Simulation summary

According to PBEsol, Ru4GeSi3 (R3) (+3% biaxial strain in the (0001) plane, other dimensions held) has an E_strained − E_unstrained of 35.86 meV atom⁻¹ and an average in-plane stress (tensile positive) of 13.53 GPa. At the r2SCAN level, ordered Cd0.5Zn0.5Te (P-4m2) (+2.4% biaxial strain in the (110) plane, other dimensions held) shows a harmonic average of the effective mass of holes over crystal directions of 0.204 m0, an E_strained − E_unstrained of 10.53 meV atom⁻¹ and an average in-plane stress (tensile positive) of 2.099 GPa. According to PBE+D3(BJ), ordered W0.5Mo0.5S2 (P-6m2) (-2% biaxial strain in the (0001) plane) has a static ε_r of 12.2. At the PBEsol level, Cd2CaAs2 (P-3m1) (on the lattice of CaCd2Sb2) shows a lowest Γ-point phonon frequency excluding acoustic modes (imaginary reported as negative) of 47.01 1/cm. At the PBEsol level, MnPO4 (Cmcm) (remark: doubtful: it includes the strain energy of another functional's geometry) shows a ΔE_f of -2.04 eV atom⁻¹. At the RPBE level, SnAuAg2 (P3m1) (+1.5% biaxial strain in the (0001) plane) shows a density of states within about 0.2 eV of the Fermi energy of 0.347 states/eV per atom and a mean Fermi velocity ⟨v_F⟩ of 9.942 10⁵ m/s. At the PBE level, high quartz (SiO2) (-1.2% uniaxial strain along [1-100]) shows a mean ε_trans of 0.385 %. According to PET-OMAD-S (machine-learned potential), ReLa2O5 (I4/m) (-1.5% uniaxial strain along [110], other dimensions held) has an E_strained − E_unstrained of 2.717 meV atom⁻¹ and a tension-positive uniaxial stress of -3.769 GPa. At the PBEsol level, WN (P63mc) shows a V/N of 11.6 Å3/atom. As measured, WN (P-6m2) has a volume of 10.23 Å³/atom (diffraction). According to r2SCAN, hcp Au (P63/mmc) (+3.6% shear strain between [1-100] and [0001]) has a lowest Γ-point phonon frequency excluding acoustic modes (imaginary reported as negative) of 32.68 1/cm. At the PBEsol level, NiPtFe2 (Pmm2) (-1.5% biaxial strain in the (010) plane) shows a V/N of 11.9 Å3/atom. According to PBEsol, MoSnO4 (Cmmm) (+3.6% shear strain between [010] and [100]) has a density of states within about 0.4 eV of the Fermi energy of 0.439 states/eV per atom and a largest single-site spin moment (m_max) of 1.373 μ_B. According to PET-OMat-S (machine-learned potential), ordered Ta0.2Nb0.8N (C2/m) (remark: without LO-TO splitting) has a highest Γ-point phonon frequency of 619 1/cm. At the r²SCAN+rVV10 level, Se (P3121) shows a lowest Γ-point phonon frequency excluding acoustic modes (imaginary reported as negative) of 108.8 1/cm. According to PET-OMat-S (machine-learned potential), Ti5TaC4Si2 (P-3m1) (remark: without LO-TO splitting) has a highest Γ-point phonon frequency of 666 1/cm. According to PBEsol, ordered W0.375Mo0.625 (C2/m) has a density of states within about 0.2 eV of the Fermi energy of 0.520 states/eV per atom. According to r2SCAN, Au2CuInSn4 (P2/m) (+0.75% uniaxial strain along [100]) has a density of states within about 0.2 eV of the Fermi energy of 0.403 states/eV per atom, an E_strained − E_unstrained of 0.217 meV atom⁻¹ and a tension-positive uniaxial stress of 0.461 GPa. According to PET-OMat-S (machine-learned potential), Mg2GeSiN4 (Pc) has a lowest Γ-point phonon frequency excluding acoustic modes (imaginary reported as negative) of 170.0 1/cm. At the MACE-MPA-0 (machine-learned potential) level, InBN2 (Cm) (+1% uniaxial strain along [010]) shows a V/N of 11.9 Å3/atom. At the LDA level, GaZn2Si (Fm-3m) (at 4 GPa) (remark: doubtful: the k-mesh, or the interpolation on it, may be too coarse) shows a density of states within about 0.2 eV of the Fermi energy of 0.409 states/eV per atom and a mean Fermi velocity ⟨v_F⟩ of 10.91 10⁵ m/s. At the PBEsol level, LiF (F-43m) (at 6 GPa) shows a ρ of 2.354 g/cm3, an average distance from each atom to its closest neighbor of 1.811 Å and a d_min(Li–any atom) of 1.811 Å. Measurements on LiF (rock-salt, Fm-3m) at ambient pressure find a density of 2.6 g/cm³. At the PBE level, wurtzite HgTe (P63mc) (+1.2% biaxial strain in the (11-20) plane) shows a relative change in the (11-20) interplanar spacing of -1.099 %. At the rVV10 level, Ge2C3 (R3m) shows a density of states within about 0.2 eV of the Fermi energy of 0.155 states/eV per atom. According to PBEsol, In3NAsSb (P3m1) (-0.8% biaxial strain in the (0001) plane) has a calculated band gap E_g of 0.00 eV. At the PBEsol level, PtCo7Si4 (Pmm2) shows a lattice parameter a of 3.653 Å, a b lattice parameter of 4.826 Å, a lattice parameter c of 7.454 Å, a ρ of 9.097 g/cm3 and an average distance from each atom to its closest neighbor of 2.301 Å. According to r2SCAN, PtFeB2 (Amm2) has a net magnetic moment μ of 0.41 μ_B/atom. At the SCAN level, CdAg (Pm-3m) shows a bulk modulus of 94 GPa. At the PBEsol level, NiCr2O4 (Fd-3m) (+3% biaxial strain in the (001) plane) shows a net magnetic moment μ of 0.57 μ_B/atom. Measurements on unstrained NiCr2O4 (spinel, Fd-3m) find a saturation moment per atom of 0.0471 μB. At the PBEsol level, WCrN2 (P-6m2) shows a ΔE_f of -0.52 eV atom⁻¹. According to MACE-MPA-0+D3(BJ) (machine-learned potential), ZnMg2O3 (P-3m1) has a ΔE_f of -2.48 eV atom⁻¹. At the PBE level, AuInO (P4_222) shows a V/N of 21.7 Å3/atom. According to PBEsol, NbYO4 (P2_1) (at 1.5 GPa) has a V/N of 11.6 Å3/atom. As measured, NbYO4 (C2/c) at ambient pressure has a volume of 12.22 Å³/atom (diffraction).